Calculated properties

Zn3Mg2Se4Te (R3m), uniaxial [1-100] strain of -2.4% by r2SCAN → volume 25.1 Å³/atom
chalcopyrite MgSiAs2 by GLLB-SC → calculated smallest direct gap 2.231 eV; vs lab value: optical gap 1.83 eV (at an unstated temperature)
V3Ta2TiN6 (P3m1) by r2SCAN → volume 9.5 Å³/atom
Ga5AlP2As4 (R3), +3.6% uniaxial strain along [1-100] by SevenNet-0 (machine-learned potential) → energy relative to the unstrained cell 7.260 meV/atom, uniaxial stress, positive in tension 2.848 GPa
TiPbSc2O6 (R3) by HSE06 → calculated smallest direct gap 3.969 eV
PtAl6Si2 (P-62m) by r2SCAN → volume 16.1 Å³/atom
HgAg2GeSe2Te2 (Fmm2) by PET-OMAD-S (machine-learned potential) → volume 28.6 Å³/atom
Nb2VMn3 (P4/mmm), +1% biaxial strain in the (110) plane by r2SCAN → lowest optical phonon at the zone centre (negative if imaginary) 103.4 cm⁻¹
Ni2Pt2Mn (C2/m) by OFR2 → net moment 1.07 μB/atom
Ti2CAs (R3m) by HSE06 → energy of formation -0.98 eV/atom
AlGa2ScN4 (P3m1), -1.5% equibiaxial strain in (0001) by PBEsol → energy relative to the unstrained cell 6.344 meV/atom, mean in-plane stress, positive in tension -5.507 GPa
ScRbTe2 (P63/mmc), +1.6% equibiaxial strain in (0001) by PBEsol → lowest optical phonon at the zone centre (negative if imaginary) 31.79 cm⁻¹, mean electronic relative permittivity 8.187, long-wavelength refractive index (mean over directions) 2.861
Mg2Pt4Pd2B (I4/mmm) by PBEsol → volume 14.4 Å³/atom
LiAuF6 (R-3), same cell size and shape as AuAgF6 by r2SCAN (remark: doubtful: two programs disagree under PBEsol) → mean distance to the nearest neighbour 1.950 Å, mean distance from the Li site to its 6 nearest neighbours 2.197 Å
K2BeO2 (I4/mmm) by PBEsol → energy of formation -1.77 eV/atom
PdTi2Si2 (Immm) by r2SCAN+SOC → volume 14.9 Å³/atom
Cu2AsTe (P-6m2) by SCAN → volume 17.5 Å³/atom
In6PAs3Sb2 (P-4m2) by r2SCAN → energy of formation -0.31 eV/atom
Zn6SeSTe4 (I222), -1.6% equibiaxial strain in (010) by r2SCAN (remark: without LO-TO splitting) → top optical phonon 271 cm-1
GdYO2F2 (C2/m) by SevenNet-0 (machine-learned potential) → energy of formation -3.84 eV/atom
PtPdSr2P2 (Pc) by SOGGA → density of states within about 0.4 eV of the Fermi level 0.423 states/eV per atom
SnHgCuNaS4 (I-4), same cell size and shape as AgCuHgSnS4 by MACE-MPA-0 (machine-learned potential) → lowest optical phonon at the zone centre (negative if imaginary) 41.25 cm⁻¹
CrB4 (Immm) by r2SCAN+rVV10 → volume 7.3 Å³/atom; vs lab value: volume 7.45 Å³/atom (diffraction)
GaIn3As2NSb (Cm) by SevenNet-0 (machine-learned potential) → volume 26.1 Å³/atom